Simulation summary

Crystal & Symmetry & Case & Theory & Remark & Result & measured \\
\hline
ZrHfO4 & Pnc2 & - & PBEsol & - & volume 12.2 Å^3/atom & - \\
B2NP & R3m & - & SevenNet-0 (machine-learned potential) & - & lowest ω_opt(Γ) (< 0 if imaginary) 264.8 cm^-1 & - \\
Cs2PbO3 & Cmcm & +2% biaxial strain parallel to (001) & MACE-MPA-0+D3(BJ) (machine-learned potential) & - & volume 23.4 Å^3/atom & - \\
vanadium disulfide & P-3m1 & - & vdW-DF-C09 & - & bulk modulus K 57 GPa & - \\
TiMo3CN3 & P3m1 & - & PBEsol & - & DOS near EF (about ±0.2 eV) 0.310 states/eV per atom & - \\
dichromium triselenide & R-3 & - & PET-OMat-S (machine-learned potential) & - & volume 20.6 Å^3/atom & volume = 19.49 Å³/atom (diffraction) \\
Sn2GeSi & P-4m2 & pressurized to 3 GPa & PBEsol & - & a-axis length 4.215 Å; lattice constant c 5.944 Å; density 5.316 g/cc; ⟨dNN⟩ 2.571 Å; smallest first-neighbour distance of tin 2.564 Å; distance from tin to the furthest atom in its first coordination sphere 2.594 Å & - \\
α-cristobalite GeO2 & P41212 & -1.6% biaxial strain in the (110) plane & HSE06@PBE & - & calculated Eg^dir 5.291 eV & unstrained GeO2 (rutile, P42/mnm): band gap = 4.6 eV (single crystal, spectroscopic ellipsometry) \\
Hg2Cd2S3Se & P3m1 & - & PBE & doubtful & heat of formation -0.38 eV/atom & - \\
InAgZr2O6 & I-42m & same cell size and shape as InAgTi2O6 & PBE & - & CBM effective mass 0.34 m_e & - \\
carbon & Fd-3m & -1.5% biaxial strain parallel to (001) & PBEsol & - & density 3.650 g/cc; ⟨dNN⟩ 1.526 Å; smallest first-neighbour distance of carbon 1.526 Å; distance from carbon to the furthest atom in its first coordination sphere 1.526 Å; out-of-plane strain normal to (001) 0.396 % & unstrained C (diamond, Fd-3m): density = 3.51 g/cm³ (298 K, type I) \\
MgIn3 & Cmmm & - & SevenNet-0 (machine-learned potential) & doubtful: it relaxed to a cell whose proportions differ from the given one's by over 8% & GH 2.56 GPa; VRH-averaged elastic modulus E 7.50 GPa; Poisson's ratio νH in the Hill approximation 0.467; longitudinal acoustic velocity (polycrystalline average) 2.645 km/s; S-wave velocity of the polycrystalline material 0.655 km/s; θD from the mean sound velocity 75.49 K & - \\
CSi4 & Cm & - & GFN1-xTB (tight binding) & - & volume 17.0 Å^3/atom & - \\
Li2PbSn & P4/mmm & uniaxial strain ε = +3% along [110] & vdW-DF-cx & doubtful: the k-mesh, or the interpolation on it, may be too coarse & DOS near EF (about ±0.2 eV) 0.378 states/eV per atom; average vF 10.21 10⁵ m/s & - \\
zirconium monoarsenide & Fm-3m & - & PET-OMat-S (machine-learned potential) & - & bulk modulus K 123 GPa & - \\
Ta3Mn3Al2 & R3m & same cell size and shape as V3Mn3Al2 & PBEsol & - & magnetic moment 0.00 Bohr magnetons per atom & - \\
BaAl2TiO6 & Imm2 & - & PBE & - & heat of formation -2.75 eV/atom & - \\
P4SeS5 & Cm & - & PET-MAD-S 1.6+D3(BJ) (machine-learned potential) & - & volume 20.6 Å^3/atom & - \\
Ge5Si & P3m1 & (11-20) in-plane biaxial strain of +2.25%, no out-of-plane cell relaxation & MACE-MPA-0 (machine-learned potential) & without LO-TO splitting & highest Γ-point phonon frequency 321 cm^-1 & - \\
CrTi2TaC4 & Cmmm & +2% uniaxial strain along [001] & PBE & - & DOS near EF (about ±0.4 eV) 0.313 states/eV per atom; max. atomic spin moment ms 1.569 μ_B; energy difference ΔE with respect to the unstrained lattice 5.360 meV/atom; longitudinal stress in uniaxial tension (+) or compression (−) 8.966 GPa & - \\
Mg3ZnS4 & C2/m & +1.2% biaxial strain parallel to (010) & r2SCAN & - & a-axis length 12.24 Å; unit-cell edge length b 3.626 Å; lattice constant c 6.403 Å; density 3.161 g/cc; ⟨dNN⟩ 2.572 Å; smallest first-neighbour distance of zinc 2.554 Å & - \\
AlInB2Sb4 & P-4m2 & +1% biaxial strain parallel to (110) & PBE & - & DOS near EF (about ±0.4 eV) 0.146 states/eV per atom; energy difference ΔE with respect to the unstrained lattice 1.500 meV/atom; average in-plane normal stress (+ tensile, − compressive) 0.927 GPa & - \\
cubic CsPbBr3 & Pm-3m & - & HSE06+D3(BJ) & - & calculated Eg 2.09 eV & - \\
LaCrGe3 & P6_3/mmc & uniaxial strain ε = +1.5% along [11-20] & PBE & - & average transverse strain -0.320 % & - \\
AuAg2Sn3 & Fmm2 & - & PBE+D3(BJ) & - & volume 21.7 Å^3/atom & - \\
BaTiO3 & Amm2 & +2.4% biaxial strain in the (100) plane & PBEsol & - & volume 13.3 Å^3/atom & unstrained BaTiO3 (Amm2): volume = 12.87 Å³/atom (diffraction) \\
InAlSb2 & P-4m2 & uniaxial strain ε = +0.8% along [001] & PBEsol & - & CBM effective mass 0.04 m_e & - \\
LaOBiS2 & - & ultrathin sheet, ε_biax = +0.8% in plane & revPBE+D3(BJ) & - & conduction band minimum below the vacuum level 4.25 eV & - \\
Ti2Si3C5 & R3m & +3% biaxial strain in the (0001) plane & PBE & - & out-of-plane strain normal to (0001) -1.500 % & - \\
NbW3Se5Te3 & Cm & +2% biaxial strain parallel to (100) & rev-vdW-DF2 & - & energy difference ΔE with respect to the unstrained lattice 9.942 meV/atom; average in-plane normal stress (+ tensile, − compressive) 3.316 GPa & - \\
Cr3S4-type tricobalt tetraselenide & - & - & HSE06 & - & max. atomic spin moment ms 1.150 μ_B & - \\
orthorhombic platinum silicide & Pnma & - & AM05 & - & DOS near EF (about ±0.2 eV) 0.223 states/eV per atom & - \\